Simulation summary

PET-OMAD-S (machine-learned potential) gives B4SbP3 (space group P-43m) a shear modulus (Hill average) of 108.7 GPa, a Young's modulus (Hill average) of 259.2 GPa, a highest zone-centre vibration of the computed cell of 781.8 cm⁻¹, an energy of mixing from BP and BSb in the F-43m structure of 101.1 meV/atom, a Poisson's ratio (Hill average) of 0.193 and a Vickers hardness (empirical estimate) of 16.41 GPa.

GGA-PBEsol predicts that rocksalt sodium hydride has a volume of 14 Å³ per atom. Experimentally, it has a volume of 14.53 Å³/atom (diffraction).

DFT-LDA predicts that beta-CuPd (+2% uniaxial deformation along [110], cell otherwise fixed) has a mean Fermi velocity of 3.688 10⁵ m/s, an energy relative to the unstrained cell of 4.648 meV/atom and a uniaxial stress, positive in tension of 5.960 GPa.

AM05 gives ordered Sc0.5Al0.5N (space group R-3m) a calculated band gap of 0.6 eV.

GGA-PBEsol predicts that Pt (space group Fm-3m) has an elastic constant C44 of 74.83 GPa, a Drude plasma energy (mean over directions) of 8.898 eV, a resistivity times mean free path, ρλ (mean over directions) of 3.444 10⁻¹⁶ Ω m², a Poisson's ratio (Hill average) of 0.396, a longitudinal speed of sound in a polycrystal of 4.171 km/s and a transverse speed of sound in a polycrystal of 1.735 km/s. Experiment gives Pt (Fm-3m) a C44 of 76.5 GPa (single crystal, 300 K), a plasma energy of 5.1 eV, a Poisson's ratio of 0.39 (fcc, 293 K), a longitudinal speed of sound of 3.96 km/s (polycrystal, 293 K) and a transverse speed of sound of 1730 m/s (293 K).

PET-MAD-S 1.6 (machine-learned potential) predicts that layered RhLiO2 has a volume of 9 Å³ per atom.

GGA-PBEsol gives WTiN (space group P3m1) a resistivity times mean free path, ρλ (mean over directions) of 10.09 10⁻¹⁶ Ω m², a resistivity times mean free path, ρλ (in the basal plane) of 10.41 10⁻¹⁶ Ω m², a resistivity times mean free path, ρλ (along c) of 9.511 10⁻¹⁶ Ω m², a Poisson's ratio (Hill average) of 0.278, a longitudinal speed of sound in a polycrystal of 6.373 km/s and a transverse speed of sound in a polycrystal of 3.533 km/s.

PW91 gives D022 VAl3 (space group I4/mmm) a density of states within about 0.2 eV of the Fermi level of 0.205 states/eV per atom and a mean Fermi velocity of 2.119 10⁵ m/s.